First-principles data

Within PBE0, monoclinic KEuPSe₄ (space group P2₁/m, monoclinic) (r2SCAN+rVV10 optimized structure) is found to have a calculated VBM–CBM gap of 2.28 eV. In experiments on it, the band gap is 1.88 eV. Within HSEsol, monoclinic TlCr₅Se₈ (space group C2/m, monoclinic) is found to have a calculated minimum direct band gap of 1.02 eV.